Computed values

Cl4NV (P-1), neutral nitrogen vacancy defect, supercell of 36 atoms; MVS; total spin magnetic moment of the cell 0.959 μ_B; maximum site-projected spin moment 1.020 μ_B
AlAu6Pd2(100) surface (C2/m), 14.1 Å slab; vdW-DF3-opt2; work function φ 5.30 eV
Ag5Au4In (C2/m); r²SCAN (remark: doubtful); electronic density of states near the Fermi level (within about 0.2 eV) 0.237 states/eV per atom
orthorhombic antiperovskite Ba3GeO; SOGGA; computed Eg^dir 0.266 eV [measured: optical gap 0.58 eV (at an unstated temperature, by diffuse reflectance, on a polycrystal)]
Co3Rh3W2 (P-6m2); HSE06; electronic density of states near the Fermi level (within about 0.4 eV) 0.343 states/eV per atom; spin polarization near EF 1.30 %; maximum site-projected spin moment 1.793 μ_B
Pt2B (P63/mmc), Ni substituting for Pt, 1 in 16; rVV10; energy of substitution 0.13 eV
Cu2GeO6Si (Pmm2); SOGGA (remark: doubtful: it includes the strain energy of another functional's geometry); formation energy from the elements -1.50 eV/atom
AsIn2Sb (P1), neutral arsenic vacancy defect (site 2 of 2), supercell of 32 atoms; r²SCAN (remark: doubtful); total spin magnetic moment of the cell 0.333 μ_B; maximum site-projected spin moment 0.033 μ_B